DFT results

* rubidium cadmium trichloride (Pnma, #62): PBE calculated band gap 3.60 eV
* Mn2FeRuO6 (R3): r2SCAN+U calculated band gap 0.56 eV
* Rb7Fe2F11 (I4/mmm): r2SCAN+U calculated band gap 2.75 eV
* potassium hexabromotitanate(IV) (P2$_1$/c, #14): HSE06 calculated band gap 2.75 eV
* potassium scandium tetrafluoride (Cmcm, #63): r²SCAN calculated band gap 7.00 eV
* intermetallic Zr$_4$CoAl$_2$ (Cmmm, #65): r²SCAN calculated band gap 0.00 eV
* thorium diphosphate (C2/c, #15): DD-r2SCANH with spin-orbit coupling calculated band gap 9.80 eV
* manganese fluoride Mn$_2$F$_5$ (C2/c, #15): PBE+U calculated band gap 2.07 eV
* Co$_2$Ge$_2$Si (P-3m1, #164): r²SCAN calculated band gap 0.00 eV
* LaCl2F (P63/mmc): HSE06 calculated band gap 5.88 eV
* thallium lead fluoride Tl$_3$PbF$_5$ (P4/nmm, #129): DD-r2SCANH with spin-orbit coupling calculated band gap 4.59 eV
* barium lead titanium oxide Ba$_2$PbTiO$_6$ (Fm-3m, #225): PBE calculated band gap 1.32 eV
* HfBaSe$_2$S (Pnma, #62): HSE06 calculated band gap 1.42 eV
* δ-tungsten monocarbide: r²SCAN calculated band gap 0.00 eV; vs experimental value: band gap = 0 eV (a metal, no gap)
* KMo2F7 (C2): HSE06 calculated band gap 3.97 eV
* perovskite barium zirconium trisulfide: r²SCAN calculated band gap 1.08 eV; vs experimental value: band gap = 1.94 eV (powder)